Simulation summary

According to HSE06, AuVO₃ in R-3, rhombohedral has a density of 7.995 g/cm3, a mean nearest-neighbor separation of 1.862 Å, an a of 4.968 Å, a unit-cell parameter c of 17.25 Å and an average Au-site bond length (6 nearest neighbors) of 2.532 Å.

At the PET-OMAD-S (machine-learned potential) level, Cu2ZnGeSe4 in Pmn21 (-1.6% biaxial strain in the (100) plane) shows an atomic volume of 21 Å³/atom. Experimentally, unstrained Cu2ZnGeSe4 (I-42m) has a volume of 21.73 Å³/atom (diffraction).

At the r²SCAN level, Ba₂SbGeAs in P2₁/m, monoclinic (on the lattice of Ba2SbSnAs) shows a mean nearest-neighbor separation of 2.845 Å and an average Ge-site bond length (3 nearest neighbors) of 2.724 Å.

According to HSE06, γ-TeO₂ (+2% uniaxial strain along [001]) has an a of 4.474 Å, a lattice parameter b of 4.899 Å, a unit-cell parameter c of 9.047 Å, a density of 5.346 g/cm3, a mean nearest-neighbor separation of 1.862 Å and a shortest center-to-vertex distance in the O coordination polyhedron of 1.849 Å. When TeO2 (P212121) is measured, a = 4.351, b = 4.898, c = 8.576 Å (diffraction, on the paper's own axes). When unstrained TeO2 (paratellurite, P41212) is measured, the density is 6 g/cm³ (293 K).

According to rVV10, TaSn₃SSe₇ in P3m1, trigonal (+1% biaxial strain in the (0001) plane) has a density of states N(E) averaged over approximately EF ± 0.4 eV of 0.274 states/eV per atom, an E_strained − E_unstrained of 1.891 meV/atom and a mean in-plane stress (negative in compression) of 1.129 GPa.

According to PBEsol+SOC, PuIn₂ in Cmmm, orthorhombic (+2.25% biaxial strain in the (100) plane) (remark: not the ground state) has a density of states N(E) averaged over approximately EF ± 0.4 eV of 1.982 states/eV per atom, a highest spin moment of any atom of 4.786 μB and a magnitude of the largest atomic orbital magnetic moment of 2.411 μB.

At the MACE-MPA-0 (machine-learned potential) level, Mg₂ScPd₉ in R-3m, rhombohedral shows a Voigt–Reuss–Hill shear modulus of 27.07 GPa, a Hill Young's modulus EH of 75.60 GPa, a single-crystal elastic constant C11 of 183.1 GPa, a single-crystal elastic constant C12 of 103.4 GPa, a single-crystal elastic constant C13 of 78.61 GPa and a single-crystal elastic constant C33 of 205.8 GPa.

According to r²SCAN+D3(BJ), C₂₄H₂₀ClNO₂Te₂ in P-1, triclinic (remark: without LO-TO splitting) has a highest Γ-point phonon frequency of 3211 1/cm.

According to PBEsol, HfCo₅ in F-43m, cubic has a density of states N(E) averaged over approximately EF ± 0.2 eV of 1.275 states/eV per atom, a spin polarisation in the vicinity of the Fermi level of -69.92 %, a Voigt–Reuss–Hill shear modulus of 86.92 GPa, a Hill Young's modulus EH of 229.6 GPa, a single-crystal elastic constant C11 of 314.3 GPa and a single-crystal elastic constant C12 of 163.1 GPa.

At the PBEsol level, K₂NiCl₅ in I4mm, tetragonal shows an atomic volume of 26 Å³/atom.

At the LDA level, CaPt₃CuB in P6/mmm, hexagonal shows a density of states N(E) averaged over approximately EF ± 0.4 eV of 0.267 states/eV per atom.

At the SOGGA level, Sn₃Si₅C₈ in P3m1, trigonal (at 1 GPa) shows a density of states N(E) averaged over approximately EF ± 0.4 eV of 0.185 states/eV per atom.

According to LDA, Cu₂CdSiS₂Se₂ in C2, monoclinic has a calculated band-gap energy of 0.5 eV.

According to HISS, CrBiSe2 in R-3m has a net magnetization of 0.0 μB/atom.

At the r²SCAN level, Hg₃SbI₃ in Pm, monoclinic shows an atomic volume of 40 Å³/atom.

At the r²SCAN level, NiSc in Pm-3m, cubic shows a density of 5.523 g/cm3, a mean nearest-neighbor separation of 2.725 Å, an a of 3.147 Å and an average Sc-site bond length (8 nearest neighbors) of 2.725 Å. In experiments on it, a = 3.171 Å (CsCl type).

According to rev-vdW-DF2, HfO₃ in Cmcm, orthorhombic (-1% biaxial strain in the (010) plane) has a strong-absorption edge at α = 10 × 10⁴ cm⁻¹ of 5.501 eV, a reflectance at 589 nm of 12.97 %, a 589 nm refractive index of 2.126, an optical extinction coefficient at a wavelength of 589 nm of 0.000, a 193 nm refractive index of 3.038 and an optical extinction coefficient at a wavelength of 193 nm of 0.437.

At the HSE06 level, Li₅HF₄ in R-3m, rhombohedral (+1.5% biaxial strain in the (0001) plane) shows an out-of-plane strain normal to (0001) of -0.462 %.

At the HSE06 level, LaSH in P-6m2, hexagonal (on the lattice of YSH) shows a calculated band-gap energy of 2.8 eV.

According to PBEsol, BaSrPb2Te4 in P2/m has a compression modulus of 39 GPa.

According to PBEsol, Ti₃HfO in Pm-3m, cubic has a frequency of the lowest Γ-point optical mode (negative values denote imaginary frequencies) of 187.5 1/cm.

At the r²SCAN level, Mn₇Pb in Fm-3m, cubic (on the lattice of Mn7Ge) (remark: doubtful) shows a density of states N(E) averaged over approximately EF ± 0.2 eV of 0.922 states/eV per atom.

At the PET-OMat-S (machine-learned potential) level, Mg₄NiRhPt₂Sb₄ in I222, orthorhombic shows an E_f of -0.5 eV per atom.

According to r²SCAN, BaAl₂GeO₆ in R-3, rhombohedral has a compression modulus of 123 GPa.

According to HSE06, NiLu₂S₄ in Fd-3m, cubic (remark: not the ground state) has a calculated band-gap energy of 0.0 eV.

At the TASK level, R-Nb2O5 in C2/m (+2% biaxial strain in the (010) plane, other dimensions held) shows an effective mass of electrons of 0.77 m_0. In the lab, unstrained Nb2O5 (phase not stated) shows an electron mass of 3 m_e (density-of-states).

According to r²SCAN, BiRuO₃ in Pm-3m, cubic has an a of 3.957 Å, a density of 9.599 g/cm3 and a mean nearest-neighbor separation of 2.142 Å.

According to r²SCAN, Mg2Cd2ZnS5 in R3m has an effective mass of electrons of 0.29 m_0.

At the r²SCAN+D3(BJ) level, Se₂O in C2, monoclinic shows a transverse sound velocity vt of the polycrystalline aggregate of 1.757 km s⁻¹ and an elastic Debye temperature θD of 213.5 K.

According to PBEsol, TiAu5As in P4/mmm has an E_f of -0.1 eV per atom.

At the PBEsol level, Sc₅Sb₄Te in I4/m, tetragonal shows a compression modulus of 72 GPa.

According to HSE06, Ti₂Au₂C in R-3m, rhombohedral has an atomic volume of 15 Å³/atom.